Calculated properties

According to r2SCAN, barium strontium titanium oxide (Ba2SrTi3O9) (Cmmm, no. 65) (at 16 gigapascals) has a theoretical band gap of 2.4 eV.
According to r2SCAN, a 2D sheet of SnSSe has a theoretical band gap of 1.3 eV.
At the r2SCAN level, pre-perovskite PbTiO3 (I4/m) (+2% uniaxial strain along [001], other dimensions held) shows a theoretical band gap of 2.7 eV.
At the r2SCAN level, tin silicide (SnSi9) (I-4m2, no. 119) shows a theoretical band gap of 0.4 eV.
At the LDA level, WMoSe4 (P-3m1) shows a theoretical band gap of 0.7 eV. Experiment gives Mo0.5W0.5Se2 (monolayer, P63/mmc) an optical gap of 1.57 eV (monolayer, 300 K, photoluminescence).
At the r2SCAN level, magnesium cadmium zinc selenide (MgCd2ZnSe4) (Amm2, no. 38) (uniaxial strain ∥ [100]: -3.6%, transverse dimensions constant) shows a theoretical band gap of 1.6 eV.
According to r2SCAN, CaPbTi2O5Se (Amm2) has a theoretical band gap of 1.5 eV.
At the PBE level, α-Si3N4 (P31c) (-0.75% biaxial strain in the (0001) plane) shows a theoretical band gap of 4.8 eV. Experiment gives unstrained Si3N4 (P31c) an optical gap of 5.6 eV (powder, diffuse reflectance edge).
At the PBEsol level, hafnium zirconium molybdenum nitride (HfZrMo4N6) (C2/m, no. 12) (with the lattice vectors of HfZrTi4N6) shows a theoretical band gap of 0.0 eV.
At the LDA (VWN) level, iron nickel oxide (FeNi2O4) (Fd-3m, no. 227) ((001) in-plane biaxial strain of -2.25%) (remark: doubtful) shows a theoretical band gap of 0.0 eV.
At the PBE level, Al4RuCuNbTi (P-4m2, no. 115) (-1.5% uniaxial strain parallel to [100]) shows a theoretical band gap of 0.0 eV.
At the LAK level, ScFeGe (P-62m) (spins ferromagnetic) shows a theoretical band gap of 0.0 eV.